Calculated properties

With DFT (PBEsol), we obtain for SrCaAg$_{2}$AsP in P-3m1, #164 a volume per atom of 22.1 Å³ per atom.
With r2SCAN+D3(BJ), we obtain for AsSe in C2/c, #15 (pressure: 4.5 GPa) a volume per atom of 22.9 Å³ per atom. When AsSe (P21/c) at ambient pressure is measured, the volume is 26.68 Å³/atom (diffraction).
Calculations on Au2AlBSe4 in I-4 with r2SCAN0 yield a volume per atom of 21.2 Å³ per atom.
Calculations on Fe$_{6}$GaGe in P4/mmm, #123 ((001) in-plane biaxial strain of +3%) with SevenNet-0 (machine-learned potential) yield a volume per atom of 12.3 Å³ per atom.
With DFT (PBEsol), we obtain for HfZr3Mo2Si4 in Amm2 (-1% biaxial strain in the (001) plane) a volume per atom of 16.4 Å³ per atom.
With DFT (PBEsol), we obtain for Ba2Co3Sb2O2 in I4/mmm a volume per atom of 18.8 Å³ per atom.
With r2SCAN+D3(BJ), we obtain for CClN in I4mm (at 4 GPa) a volume per atom of 17.8 Å³ per atom. In the lab, CClN (Pmmn) at ambient pressure shows a volume of 21.63 Å³/atom (diffraction).
With r2SCAN meta-GGA, we obtain for Sr$_{2}$PdLiAs$_{2}$ in P-6m2, #187 (-0.5% [010] uniaxial strain) a volume per atom of 23.6 Å³ per atom.